Calculated properties

With PET-OMAD-S (machine-learned potential), we obtain for θ-Al₂Cu [I4/mcm] a volume per atom of 14 Å3/atom. Measurements on it find a volume of 14.96 Å³/atom (diffraction). With SevenNet-l3i5 (machine-learned potential), we obtain for Cu₂Ga₂SeSTe₂ [C2] a volume per atom of 24 Å3/atom.